Calculated properties

crystal	symmetry	experiment	theory	remark	result
cubic GeTe	-	-	HSE06 hybrid DFT	-	calculated direct band gap 0.44 eV
AlB2-type CrB2	-	bulk modulus 240.2 GPa (single crystal, 300 K, rectangular parallelepiped resonance)	rVV10	-	bulk modulus B 259 GPa
Cs2ZnGe3Te8	No. 19	volume 35.86 Å³/atom (293 K, diffraction)	PBE0	-	average volume per atom 39.4 A^3/atom
C15 ZrCr2	Fd-3m	a = 7.193 Å (MgCu2 type)	DFT (PBE)	-	cell length a 7.136 Å
sulvanite Cu3VS4	No. 215	a = 5.37 Å	rVV10	-	cell length a 5.419 Å
NaCrSi2O6	No. 15	-	r2SCAN+rVV10	-	isotropic shear modulus 80.9 GPa; isotropic modulus of elasticity E 202 GPa; Poisson's ratio of a randomly oriented polycrystal 0.251; c11 240 GPa; c12 95.6 GPa; c13 62.4 GPa
orthorhombic Ru2Si3	-	volume 13.45 Å³/atom (diffraction)	HSE06 hybrid DFT	-	average volume per atom 13.5 A^3/atom
Cs2ZnGe3S8	No. 14	-	vdW-DF3-opt2	it relaxed far from the starting structure	calculated direct band gap 1.93 eV